Simulation summary

| crystal | symmetry | case | observed | functional | result |
|---|---|---|---|---|---|
| CaTi₂Pt₂ | I4/mmm, no. 139 | - | - | HSE06 | density of electronic states g(E) within roughly 0.2 eV on either side of the Fermi level 0.420 states/eV per atom; shear modulus (VRH average) 45.30 GPa; modulus of elasticity (Hill average) 121.2 GPa; second-order elastic constant C11 193.7 GPa; second-order elastic constant C12 88.66 GPa; second-order elastic constant C13 96.98 GPa |
| rock salt ScSe | Fm3̄m, no. 225 | - | - | r2SCAN | density of electronic states g(E) within roughly 0.2 eV on either side of the Fermi level 0.604 states/eV per atom; mean carrier speed at the Fermi energy 6.645 10⁵ m/s |
| W5Mo | P4/mmm | on the lattice of Nb5Mo | - | HSE06 | density of electronic states g(E) within roughly 0.2 eV on either side of the Fermi level 0.391 states/eV per atom |
| D022 NbAl₃ | - | -1.5% [100] uniaxial strain | - | HSE06 | density of electronic states g(E) within roughly 0.2 eV on either side of the Fermi level 0.111 states/eV per atom; ΔE vs. the undeformed cell 2.539 meV atom⁻¹; uniaxial tensile stress (negative in compression) -3.485 GPa |
| Zr2BTe | R-3m | - | - | PBEsol | density of electronic states g(E) within roughly 0.2 eV on either side of the Fermi level 0.456 states/eV per atom; mean carrier speed at the Fermi energy 4.807 10⁵ m/s; shear modulus (VRH average) 80.26 GPa; modulus of elasticity (Hill average) 198.1 GPa; second-order elastic constant C11 223.0 GPa; second-order elastic constant C12 64.55 GPa |
| Zr2Ti2AsSb | I4mm | - | - | HSE12s | density of electronic states g(E) within roughly 0.2 eV on either side of the Fermi level 0.445 states/eV per atom |
| BaZnAl₃ | I4mm, no. 107 | - | - | LDA | density of electronic states g(E) within roughly 0.2 eV on either side of the Fermi level 0.339 states/eV per atom |
| B1 TiC | - | uniaxial strain ∥ [110]: +1.5%, transverse dimensions constant | - | PBEsol | density of electronic states g(E) within roughly 0.2 eV on either side of the Fermi level 0.152 states/eV per atom; mean carrier speed at the Fermi energy 5.509 10⁵ m/s; ΔE vs. the undeformed cell 3.274 meV atom⁻¹; uniaxial tensile stress (negative in compression) 7.237 GPa |
| ScIr₃Al₂ | P4/mmm, no. 123 | - | - | PBEsol | density of electronic states g(E) within roughly 0.2 eV on either side of the Fermi level 0.262 states/eV per atom; shear modulus (VRH average) 87.62 GPa; modulus of elasticity (Hill average) 232.2 GPa; second-order elastic constant C11 324.8 GPa; second-order elastic constant C12 132.9 GPa; second-order elastic constant C13 201.3 GPa |
| Ir₅Pt | Cmmm, no. 65 | under biaxial strain of +2% in the (001) plane, other dimensions fixed | - | r2SCAN+SOC | density of electronic states g(E) within roughly 0.2 eV on either side of the Fermi level 1.030 states/eV per atom |
| CaAl2Ga4 | I4/mmm | - | - | r2SCAN+SOC | density of electronic states g(E) within roughly 0.2 eV on either side of the Fermi level 0.374 states/eV per atom |
| HfTiNb₂Ge₂ | I4mm, no. 107 | - | - | r2SCAN | density of electronic states g(E) within roughly 0.2 eV on either side of the Fermi level 0.487 states/eV per atom |
| Ta₄Nb₅ | P3̄m1, no. 164 | constrained to the Ta₄W₅ lattice | - | HSE06 | density of electronic states g(E) within roughly 0.2 eV on either side of the Fermi level 1.025 states/eV per atom |
| W₃Mo₃Ru₂ | P4̄m2, no. 115 | - | - | HSE06 | density of electronic states g(E) within roughly 0.2 eV on either side of the Fermi level 0.838 states/eV per atom |
| Y₂HfO₃ | I4/mmm, no. 139 | constrained to the Y₂HfN₃ lattice | - | rMS-RPBEl | density of electronic states g(E) within roughly 0.2 eV on either side of the Fermi level 0.380 states/eV per atom |
| ScAg₂In₄ | P4/mmm, no. 123 | - | - | WC | density of electronic states g(E) within roughly 0.2 eV on either side of the Fermi level 0.409 states/eV per atom |
| B2 NiMn | Pm3̄m, no. 221 | +3% [111] uniaxial strain | - | r2SCAN | density of electronic states g(E) within roughly 0.2 eV on either side of the Fermi level 0.520 states/eV per atom; mean carrier speed at the Fermi energy 4.259 10⁵ m/s; spin polarization near E_F -38.48 %; maximum atom-resolved spin moment 3.896 μ_B; ΔE vs. the undeformed cell 9.798 meV atom⁻¹; uniaxial tensile stress (negative in compression) 8.106 GPa |
| BaInAlGe₂ | P3m1, no. 156 | - | - | HSE12s+SOC | density of electronic states g(E) within roughly 0.2 eV on either side of the Fermi level 0.056 states/eV per atom |
| MgScTi₂N | P4/mmm, no. 123 | - | - | r2SCAN+SOC | density of electronic states g(E) within roughly 0.2 eV on either side of the Fermi level 0.595 states/eV per atom |
| CaNi₃ZnAl | P2/m, no. 10 | - | - | PBEsol+SOC | density of electronic states g(E) within roughly 0.2 eV on either side of the Fermi level 0.563 states/eV per atom |
| Mg₂ScPd₃ | P4/mmm, no. 123 | +3% [110] uniaxial strain | - | LDA | density of electronic states g(E) within roughly 0.2 eV on either side of the Fermi level 0.432 states/eV per atom |
| BaLaTe₂ | P4/mmm, no. 123 | - | - | WC | density of electronic states g(E) within roughly 0.2 eV on either side of the Fermi level 0.507 states/eV per atom; mean carrier speed at the Fermi energy 5.350 10⁵ m/s |
| hexagonal close-packed Al | - | - | Al (Fm-3m): plasma energy = 14.8 eV, plasma energy = 14.98 eV, plasma energy = 14.76 eV (Drude fit to measurements, epsilon infinity taken as 1), product of resistivity and mean free path = 7.6 10⁻¹⁶ Ω m² (single crystal, by Fuchs' model, residual resistivity against thickness) | r2SCAN | density of electronic states g(E) within roughly 0.2 eV on either side of the Fermi level 0.385 states/eV per atom; mean carrier speed at the Fermi energy 15.34 10⁵ m/s; direction-averaged Drude plasma frequency 12.72 eV; ab-plane unscreened plasma frequency 12.46 eV; ħω_p,c 13.23 eV; product of resistivity and electron mean free path, averaged over directions 4.942 10⁻¹⁶ Ω m² |
| Ti₃NbAl₄ | Pm, no. 6 | - | - | LDA | density of electronic states g(E) within roughly 0.2 eV on either side of the Fermi level 0.655 states/eV per atom |